Task: estimate the r²SCAN+rVV10 result for Ge1 O6 Sn2 (Pbcn, no. 60).
Answer: magnetic moment per atom 0.00 μB/atom

Q: What does HSE06 hybrid DFT give for Ag1 F8 In1 Zr1 (C2/c, no. 15)?
A: The magnetic moment per atom is 0.00 μB/atom.

Task: estimate the r²SCAN+D4 result for Nb1 Te4 Ti1 (Cmcm, no. 63).
Answer: magnetic moment per atom 0.00 μB/atom

Q: What does r²SCAN+U give for Rb2Fe2SnSi5O16 (P1)?
A: The magnetic moment per atom is 0.00 μB/atom.

Q: What does r2SCAN meta-GGA give for La2GaN2 (P4/nmm)?
A: The magnetic moment per atom is 0.00 μB/atom.

Q: What does r²SCAN+rVV10 give for CdGa2SiP4 (Pmn21)?
A: The magnetic moment per atom is 0.00 μB/atom.

Q: What does r2SCAN meta-GGA give for Ag2 Al1 O2 (P-3m1, no. 164)?
A: The magnetic moment per atom is 0.00 μB/atom.

Q: What does r2SCAN meta-GGA give for O18 Ru5 Sr6 (P3, no. 143)?
A: The magnetic moment per atom is 0.07 μB/atom.

Q: What does optB86b-vdW give for W2MoTe6 (Cmcm)?
A: The magnetic moment per atom is 0.00 μB/atom.

Q: What does r2SCAN meta-GGA give for S5 Se3 Sn4 (R3m, no. 160)?
A: The magnetic moment per atom is 0.00 μB/atom.

Task: estimate the revTPSS result for Au2 Ta1 (I4/mmm, no. 139).
Answer: magnetic moment per atom 0.00 μB/atom

Task: estimate the r2SCAN meta-GGA result for Cu1 O3 V1 (C2/m, no. 12).
Answer: magnetic moment per atom 0.00 μB/atom

Q: What does r²SCANh give for Be1 Ca1 O2 (I-42d, no. 122)?
A: The magnetic moment per atom is 0.00 μB/atom.

Q: What does r²SCAN+rVV10 give for Cl2 Cs1 F3 Si1 (R3, no. 146)?
A: The magnetic moment per atom is 0.00 μB/atom.

Task: estimate the r²SCANh result for Ga2 Mg5 Se28 Zn21 (Cm, no. 8).
Answer: magnetic moment per atom 0.00 μB/atom

Task: estimate the r2SCAN meta-GGA result for Cs8 Hf1 Mo6 O24 (C2/m, no. 12).
Answer: magnetic moment per atom 0.00 μB/atom

Measurements on Fe1 Ni2 (alloy, Fm-3m) find a saturation moment per atom of 1.444 μB (2 K, SQUID).
Q: What does r2SCAN meta-GGA give for Fe1 Ni2 (I4/mmm, no. 139)?
A: The magnetic moment per atom is 1.41 μB/atom.

Task: estimate the r2SCAN meta-GGA result for Ga1 Nb1 Rh4 Zn2 (P4/mmm, no. 123).
Answer: magnetic moment per atom 0.00 μB/atom

Task: estimate the r2SCAN meta-GGA result for B1 F4 Ga1 (Pnma, no. 62).
Answer: magnetic moment per atom 0.00 μB/atom

Q: What does r²SCAN+rVV10 give for Co1 Ga2 (Fddd, no. 70)?
A: The magnetic moment per atom is 0.33 μB/atom.

Q: What does r2SCAN meta-GGA give for Ba10 N30 Ta8 Th5 W2 (I4/m, no. 87)?
A: The magnetic moment per atom is 0.00 μB/atom.

Q: What does r2SCAN meta-GGA give for LuHf2N2 (R-3m)?
A: The magnetic moment per atom is 0.00 μB/atom.

Task: estimate the r²SCAN+rVV10 result for Tl2Sr3O4 (P-3m1).
Answer: magnetic moment per atom 0.00 μB/atom

Q: What does r2SCAN meta-GGA give for Lu1 S3 Se10 Te23 V18 (Pm, no. 6)?
A: The magnetic moment per atom is 0.46 μB/atom.

Task: estimate the r2SCAN meta-GGA result for As20 Ca1 Mg9 Si10 (C2, no. 5).
Answer: magnetic moment per atom 0.00 μB/atom

Task: estimate the HSE06 hybrid DFT result for B4 In2 Mg1 O12 Ti1 (P-1, no. 2).
Answer: magnetic moment per atom 0.00 μB/atom

Task: estimate the r2SCAN meta-GGA result for F6 Mg1 Si1 (R-3, no. 148).
Answer: magnetic moment per atom 0.00 μB/atom

Task: estimate the r2SCAN meta-GGA result for Al3 K3 Sb4 (Pnna, no. 52).
Answer: magnetic moment per atom 0.00 μB/atom

Task: estimate the r2SCAN meta-GGA result for Si15C17 (Pm).
Answer: magnetic moment per atom 0.00 μB/atom

Q: What does r2SCAN meta-GGA give for Ca4 Cd3 Hf8 O24 Zn1 (Pmc21, no. 26)?
A: The magnetic moment per atom is 0.00 μB/atom.

Q: What does r2SCAN meta-GGA give for Ge2 Tc4 Zr1 (Cmmm, no. 65)?
A: The magnetic moment per atom is 0.00 μB/atom.

Task: estimate the r2SCAN meta-GGA result for B2 Ba3 O12 Ti3 (P-62m, no. 189).
Answer: magnetic moment per atom 0.00 μB/atom